Simulation summary

| Formula | Symmetry | Method | Remark | E_form [eV/atom] | measured |
|---|---|---|---|---|---|
| barium aluminum tantalate (Ba2AlTaO6) | P4/mmm, #123 | rSCAN | - | -3.3 | - |
| ordered Sc0.5In0.5N | P4/mmm, #123 | PET-MAD-S 1.6 (machine-learned potential) | - | -1.0 | - |
| Zn3Hg2CdO6 | Cm, #8 | SevenNet-l3i5+D3(BJ) (machine-learned potential) | - | -0.9 | - |
| Ag3In | Fm-3m, #225 | PET-MAD-S 1.6 (machine-learned potential) | - | 0.0 | - |
| silver indium selenide (AgInSe2) | P4/mmm, #123 | LDA | - | -0.3 | AgInSe2 (I-42d): formation enthalpy -241.8 kJ/mol |
| Ag2Si2O5 | P2, #3 | PBE | - | -1.8 | - |
| MnP-type IrSi | Pnma | revTPSS | doubtful: it includes the strain energy of another functional's geometry | -0.7 | formation enthalpy -0.6612 eV/atom (powder, high-temperature mixing calorimetry) |
| SnAgNi2 | Fm-3m, #225 | PET-OMat-S (machine-learned potential) | - | -0.1 | - |
| Co3W6V3C2 | Imm2, #44 | PBE | - | -0.1 | - |
| SnCdCu2O4 | C2/m, #12 | MACE-MPA-0 (machine-learned potential) | - | -1.2 | - |
| ordered FeGe0.25Si0.75 | R3, #146 | AM05 | doubtful: it includes the strain energy of another functional's geometry | -0.6 | - |
| Mo3Fe3AlGe | Pm | PBE | - | 0.0 | - |